DFT-HSE06 run on In2SbAs in P-4m2 finished: calculated band gap = 0.1 eV [lab value: InAs0.50Sb0.50 (alloy, zinc blende, F-43m): band gap 0.11 eV (film, 5 K, magneto-infrared transmission)]
DFT-HSE06 run on Ba8W16SiO72Te7 in Cm finished: calculated band gap = 4.0 eV
DD-RSH-CAM with spin-orbit coupling run on Mg2CdZnS4 in Pmn21 finished: calculated band gap = 4.4 eV
DFT-HSE06 run on SrSc2O4 in Cmcm finished: calculated band gap = 4.5 eV
TASK run on orthorhombic perovskite TiMgO3 finished: calculated band gap = 3.2 eV [lab value: TiMgO3 (R-3): band gap 3.7 eV (298 K)]
DFT-HSE06 run on SnCu2TeSe2 in Imm2 finished: calculated band gap = 0.5 eV
DFT-HSE06 run on HfBaSi3O9 in P-6c2 finished: calculated band gap = 6.5 eV
DFT-HSE06 run on RbBePO4 in Pna21 finished: calculated band gap = 7.0 eV
DFT-HSE06 run on ZnNaAs in P4/nmm finished: calculated band gap = 1.3 eV
DFT-r2SCAN run on Pd7HfSm8Sb16 in I-4m2 (remark: 4f levels left out) finished: calculated band gap = 0.0 eV
DFT-HSE06 run on AlZn2CuSe4 in I-4 finished: calculated band gap = 2.2 eV
r²SCAN+rVV10 run on VSn7Hg8Ag16Se8S24 in Cm finished: calculated band gap = 0.2 eV
DD-r²SCANH with spin-orbit coupling run on NaLaOsH6 in F-43m finished: calculated band gap = 4.1 eV
DFT-HSE06 run on Ca2Si2As3P in C2 finished: calculated band gap = 1.7 eV
evGW0 run on GeSb2Se4 in R-3m finished: calculated band gap = 0.5 eV
r²SCAN+rVV10 run on LiTlHPO3 in C2 finished: calculated band gap = 4.5 eV